Calculated properties

We ran r2SCAN meta-GGA on CuAuRe2O8 in I-4 and found that its formation energy from the elements is -1.21 eV/atom.
We ran DFT (PBEsol) on monoclinic Mo₃TiC₄ in C2/m and found that its atomic volume is 10.0 A^3/atom.
When Sc2TaNbO8 in P2 is calculated with HSE06 hybrid DFT, the computed minimum direct energy gap is 5.328 eV.
We ran DFT (PBEsol) on monoclinic Sn₂InAu₂Ag₃ in Pm (uniaxially strained by -1.6% along [001]) and found that its average DOS within approximately ±0.2 eV of the Fermi level is 0.304 states/eV per atom, its E(ε) − E(0) is 0.297 meV atom⁻¹ and its σ_uniaxial (tensile > 0) is -0.369 GPa.
When monoclinic ordered Ta₀.₇₅Nb₀.₂₅NO in Cm (biaxially strained by +3% in the (001) plane) is calculated with r2SCAN meta-GGA, the unit-cell edge length a is 13.48 Å, the length of lattice vector b is 3.978 Å, the unit-cell parameter c is 6.667 Å, the density ρ is 7.405 g/cc, the average nearest-neighbour interatomic distance is 1.961 Å and the minimum distance from Ta to its nearest neighbors is 1.907 Å.
When monoclinic Al₂Ga₃InN₆ in Cm (biaxially strained by +3% in the (001) plane) is calculated with HSE06@PBE, the computed minimum direct energy gap is 3.038 eV.
When trigonal Cu₁₁Ag₃Ni₂ in P3m1 is calculated with PET-OMat-S (machine-learned potential), the min. optical phonon freq. at Γ (imag. as negative) is 18.87 cm-1.
When marcasite-type RuTe₂ in Pnnm (uniaxially strained by +3.6% along [100]) is calculated with TPSS, the E(ε) − E(0) is 11.57 meV atom⁻¹ and the σ_uniaxial (tensile > 0) is 4.452 GPa.
Experiment gives AgY (Pm-3m) a volume of 23.70 Å³/atom (diffraction). We ran DFT-LDA on CsCl-type AgY and found that its atomic volume is 22.1 A^3/atom.
We ran optB88-vdW on cubic Ti₂CoO₄ in Fd3̄m and found that its net magnetization is 0.17 μB/atom.
We ran DFT (PBEsol) on orthorhombic Ag₃Au in Pmmn (uniaxially strained by +1.2% along [010]) (remark: doubtful) and found that its E(ε) − E(0) is 0.864 meV atom⁻¹.
We ran DFT (PBE) on monoclinic Ca₄CTeI₂ in C2/m and found that its unit-cell edge length a is 15.15 Å, its length of lattice vector b is 4.164 Å, its unit-cell parameter c is 7.756 Å, its density ρ is 3.821 g/cc, its average nearest-neighbour interatomic distance is 2.798 Å and its lattice angle β of the conventional cell is 100.3 °.
We ran DFT (PBE) on trigonal CuCo in P3m1 (biaxially strained by +1% in the (0001) plane) and found that its average DOS within approximately ±0.2 eV of the Fermi level is 0.733 states/eV per atom, its spin polarization near the Fermi level is -53.70 %, its maximum local spin moment is 1.698 Bohr magnetons, its E(ε) − E(0) is 2.229 meV atom⁻¹ and its mean in-plane stress σ∥ (positive = tensile) is 3.571 GPa.
We ran DFT (PBEsol) on trigonal Al₂Sc₃InN₆ in P3m1 and found that its average electron effective mass is 0.34 m₀.
When a two-dimensional (2D) nanosheet of TeMoO₆ (biaxial in-plane strain ε = +3%) is calculated with DFT (PBEsol) (remark: doubtful), the IP is 7.57 eV.
We ran DFT (PBEsol) on monoclinic ordered Ge₀.₁₈₇₅Si₀.₈₁₂₅ in Cm (biaxially strained by +1.6% in the (001) plane) and found that its average electron effective mass is 0.26 m₀.
As measured, unstrained NiAl (CsCl structure, Pm-3m) has a band gap of 0 eV (metallic, no gap). We ran AM05 on B2 NiAl in Pm-3m (+4.5% shear strain between [110] and [001]) and found that its computed E_gap is 0.00 eV.
We ran PBEsol+SOC on orthorhombic W₃ZrSi₄ in Cmc2₁ and found that its average DOS within approximately ±0.4 eV of the Fermi level is 0.600 states/eV per atom.
We ran RPBE on tetragonal Al₁₀Cu₂Co₂Ir in P4mm (biaxially strained by +2% in the (001) plane) and found that its atomic volume is 16.9 A^3/atom.
We ran DFT-LDA on hexagonal VMo₃S₈ in P6̄m2 (biaxially strained by -4.5% in the (0001) plane) and found that its computed E_gap is 0.00 eV.
We ran r²SCAN+D3(BJ) on trigonal SnZrSe₄ in P3̄m1 (biaxially strained by +1% in the (0001) plane) and found that its E(ε) − E(0) is 2.075 meV atom⁻¹ and its mean in-plane stress σ∥ (positive = tensile) is 1.311 GPa.
We ran DFT (PBE) on orthorhombic AlCu₂Ag₂ in Immm (biaxially strained by -2.4% in the (100) plane) and found that its average DOS within approximately ±0.2 eV of the Fermi level is 0.282 states/eV per atom, its E(ε) − E(0) is 7.608 meV atom⁻¹ and its mean in-plane stress σ∥ (positive = tensile) is -3.262 GPa.
When rhombohedral AgInAu₄ in R3 (biaxially strained by +1% in the (0001) plane) is calculated with AM05, the average DOS within approximately ±0.2 eV of the Fermi level is 0.308 states/eV per atom.
When Cd2SnGeO6 in R3 is calculated with DFT (PBE), the average electron effective mass is 0.14 m₀.